Computed values

At the TPSS level, 2H-YCuO2 shows a calculated smallest direct gap of 2.740 eV.

At the MACE-MPA-0 (machine-learned potential) level, Ca3Al3Sn2VO14 [P321] (remark: without LO-TO splitting) shows a highest-frequency Γ mode without LO–TO splitting of 747 1/cm.

According to PET-OMAD-S+D3(BJ) (machine-learned potential), C32H16O6 [P2_1/c, no. 14] (at p = 2 GPa) (remark: without LO-TO splitting) has a highest-frequency Γ mode without LO–TO splitting of 3138 1/cm.

At the rVV10 level, C10H8N2O2Se [P-1, no. 2] shows a heat of formation of -0.09 eV/atom.

At the r2SCAN meta-GGA level, Ti4FeAu3 [P4/mmm, no. 123] (biaxially strained by -0.75% in the (110) plane) shows a strain perpendicular to the (110) plane of 0.923 %.

According to DFT (PBEsol), Rh5PtNi4 [P3m1, no. 156] (uniaxially strained by -1.2% along [0001]) has an electronic DOS in a window of about ±0.2 eV centered on the Fermi energy of 1.840 states/eV per atom, a spin polarization near the Fermi level of -16.80 %, a largest on-site spin moment of 0.788 Bohr magnetons, a ΔE vs. the undeformed cell of 1.676 meV atom⁻¹ and a σ (uniaxial, tension positive) of -3.683 GPa.

At the r²SCAN+D3(BJ) level, ordered Hf0.5Zr0.5S1.25Te0.75 [Pm, no. 6] (uniaxially strained by -2.4% along [001]) shows a cell volume per atom of 25.7 Å³ per atom.

At the r2SCAN meta-GGA level, InAl5SbAs5 [P3m1] shows a hole conductivity effective mass (directional harmonic mean) of 0.282 m0.

According to BEEF-vdW, Fe2AuNi4 [Imm2, no. 44] (remark: doubtful: it includes the strain energy of another functional's geometry) has a heat of formation of 0.07 eV/atom.

According to r²SCAN+rVV10, BaPtZnGa2 [I-4m2, no. 119] has an electronic DOS in a window of about ±0.2 eV centered on the Fermi energy of 0.541 states/eV per atom.

According to HSE06 hybrid DFT, Ga3Al4P6Sb [R3m, no. 160] (using the Ga3Al4P6As cell parameters) has a calculated band gap E_g of 0.31 eV.

At the PET-OMat-S (machine-learned potential) level, SnCd3Se4 [I4/mmm, no. 139] shows an elastic stiffness c44 of 23.10 GPa, a ν_H of 0.291, an isotropic aggregate V_P of 3.738 km/s, a polycrystalline shear wave velocity of 2.030 km/s and a θ_D from elastic constants of 231.7 K.

According to MACE-MPA-0 (machine-learned potential), Ta2Re7 [P-3m1] (remark: without LO-TO splitting) has a highest-frequency Γ mode without LO–TO splitting of 170 1/cm.

According to DFT (PBEsol), SnHg2Zn3Se6 [C2] has an electronic DOS in a window of about ±0.4 eV centered on the Fermi energy of 0.165 states/eV per atom.

At the N12 level, YSi2 [Fm-3m, no. 225] shows a cell volume per atom of 21.7 Å³ per atom. When YSi2 (P6/mmm) is measured, the volume is 17.71 Å³/atom (diffraction).

According to PBEsol+DMFT, Y2Ni3MnGe4 [P-4m2] (-1.6% biaxial strain in the (001) plane) has a largest screened d-shell local moment in the paramagnetic phase of 2.886 Bohr magnetons and a max. instantaneous d moment of 3.214 Bohr magnetons.